Computed values

| crystal | symmetry | case | experimental value | theory | result |
|---|---|---|---|---|---|
| antimony selenide | - | As_Se defect (site 2 of 3) in a sheet, 16.7% As | - | PBEsol | cell parameter a 3.888 angstrom; unit cell dimension b 10.10 angstrom; thickness between the outermost atoms 6.026 angstrom; average bond length at the dopant site (3 nearest neighbors) 2.689 angstrom; change in the in-plane area per atom -0.788 % |
| ordered Sc0.6In0.4N | #71 | - | - | PBE | cell parameter a 3.257 angstrom; unit cell dimension b 4.594 angstrom; unit-cell parameter c 16.15 angstrom; crystal density 5.970 g cm⁻³; nearest-neighbor distance averaged over all atoms 2.266 angstrom; mean bond length at the Sc site for 6-fold coordination 2.274 angstrom |
| Na2MgSn intermetallic | #194 | under +1.5% of biaxial strain in the (0001) plane | unstrained Na2MgSn (P63/mmc): a = 5.049, c = 10.095 Å (293 K, diffraction) | PBEsol | cell parameter a 5.095 angstrom; unit-cell parameter c 9.915 angstrom |
| Pt3PdSi4 | Pm | Zn substituting for Pt (site 2 of 3), 1 in 12 | - | PBEsol | cell parameter a 5.552 angstrom; unit cell dimension b 3.586 angstrom; unit-cell parameter c 5.953 angstrom; average bond length at the dopant site (10 nearest neighbors) 2.656 angstrom; volumetric strain based on volume per atom 0.062 % |
| SbNbS4 | #156 | Mo_Nb defect, 1 in 4 | - | PBE+D3(BJ) | cell parameter a 3.513 angstrom; unit-cell parameter c 11.65 angstrom; average bond length at the dopant site (6 nearest neighbors) 2.491 angstrom; volumetric strain based on volume per atom 0.003 % |
| Ga3NAs2 | P3m1 | - | - | PBEsol | cell parameter a 3.747 angstrom; unit-cell parameter c 9.254 angstrom |
| NbTi3Si4 (niobium titanium silicide) | #47 | Hf_Ti defect (site 1 of 3), under +1% of biaxial strain in the (001) plane (on the ordered crystal's own axes), 16.7% Hf | - | PBEsol | cell parameter a 3.584 angstrom; unit cell dimension b 4.355 angstrom; unit-cell parameter c 7.587 angstrom; average bond length at the dopant site (12 nearest neighbors) 2.827 angstrom; volumetric strain based on volume per atom 1.098 % |
| Hf2Sn2Se3S5 | #8 | - | - | PBE+D3(BJ) | cell parameter a 13.03 angstrom; unit cell dimension b 7.352 angstrom; unit-cell parameter c 5.878 angstrom; crystal density 5.856 g cm⁻³; nearest-neighbor distance averaged over all atoms 2.582 angstrom; lattice parameter β (conventional cell) 92.50 degrees |
| AgPS3 | #12 | - | a = 11.21, b = 6.998 Å (X-ray diffraction, on the paper's own axes) | r2SCAN | cell parameter a 11.24 angstrom; unit cell dimension b 6.996 angstrom; unit-cell parameter c 7.064 angstrom; crystal density 3.526 g cm⁻³; nearest-neighbor distance averaged over all atoms 2.149 angstrom; lattice parameter β (conventional cell) 127.2 degrees |
| ordered Ta0.5Nb0.5P | #7 | Si_P defect (site 2 of 2), 6.25% Si | - | PBEsol | cell parameter a 4.706 angstrom; unit cell dimension b 4.709 angstrom; unit-cell parameter c 6.092 angstrom; average bond length at the dopant site (6 nearest neighbors) 2.556 angstrom; volumetric strain based on volume per atom 0.312 % |
| GaAlS3 (gallium aluminum sulfide) | #148 | Si_Ga defect, 12.5% Si | - | PBEsol | cell parameter a 6.064 angstrom; unit-cell parameter c 16.46 angstrom; average bond length at the dopant site (6 nearest neighbors) 2.402 angstrom; volumetric strain based on volume per atom -0.132 % |
| ordered Ga0.625Al0.375N | #8 | In_Ga defect (site 3 of 4), 1 in 10 | - | PBEsol | cell parameter a 10.30 angstrom; unit cell dimension b 6.353 angstrom; unit-cell parameter c 7.536 angstrom; average bond length at the dopant site (4 nearest neighbors) 2.095 angstrom; volumetric strain based on volume per atom 2.066 % |
| cubic BaF2 | Fm-3m | - | a = 6.2 Å | PBEsol | cell parameter a 6.178 angstrom |
| Na2AgSn intermetallic | #194 | - | - | PBE | cell parameter a 4.868 angstrom; unit-cell parameter c 10.41 angstrom; crystal density 4.237 g cm⁻³; nearest-neighbor distance averaged over all atoms 3.054 angstrom; shortest nearest-neighbor distance 2.810 angstrom |
| CsTi2CP | #99 | - | - | PBEsol | cell parameter a 4.044 angstrom; unit-cell parameter c 7.267 angstrom; crystal density 3.795 g cm⁻³; nearest-neighbor distance averaged over all atoms 2.372 angstrom; average distance from Cs to the nearest atom 3.161 angstrom |
| AgCd2CCl | #6 | Hg_Ag defect, 1 in 6 | - | r2SCAN | cell parameter a 4.422 angstrom; unit cell dimension b 4.657 angstrom; unit-cell parameter c 4.549 angstrom; volumetric strain based on volume per atom 1.088 % |
| InGaS2 | P-6m2 | Br substituting for S (next to 3 In), 6.25% Br | - | PBE+D3(BJ) | cell parameter a 3.718 angstrom; unit-cell parameter c 16.33 angstrom; average bond length at the dopant site (3 nearest neighbors) 2.855 angstrom; volumetric strain based on volume per atom 2.287 % |
| B6P5As | #8 | - | - | r2SCAN | cell parameter a 10.72 angstrom; unit cell dimension b 3.234 angstrom; unit-cell parameter c 9.150 angstrom |
| cubic aluminum fluoride | - | - | - | PBE | cell parameter a 3.649 angstrom |
| ZrCoBi | F-43m | - | a = 6.174 Å (polycrystal, X-ray diffraction) | PBEsol | cell parameter a 6.139 angstrom |
| Hf6ZrN7 (hafnium zirconium nitride) | #12 | C_N defect (site 2 of 4), 14.3% C | - | PBE | cell parameter a 10.21 angstrom; unit cell dimension b 4.560 angstrom; unit-cell parameter c 7.205 angstrom; average bond length at the dopant site (6 nearest neighbors) 2.266 angstrom; volumetric strain based on volume per atom 1.114 % |
| TaWN2 (tantalum tungsten nitride) | #26 | - | - | PBE | cell parameter a 2.894 angstrom; unit cell dimension b 5.827 angstrom; unit-cell parameter c 5.051 angstrom |
| ScGaSi2O7 | #5 | - | - | PBEsol | cell parameter a 6.331 angstrom; unit cell dimension b 8.307 angstrom; unit-cell parameter c 4.655 angstrom; crystal density 3.923 g cm⁻³; nearest-neighbor distance averaged over all atoms 1.706 angstrom; mean bond length at the Ga site for 6-fold coordination 2.004 angstrom |
| chalcopyrite copper aluminum disulfide | - | Cl_S defect, 1 in 16 | - | PBE | cell parameter a 5.387 angstrom; unit-cell parameter c 10.57 angstrom; average bond length at the dopant site (4 nearest neighbors) 2.951 angstrom; volumetric strain based on volume per atom 2.072 % |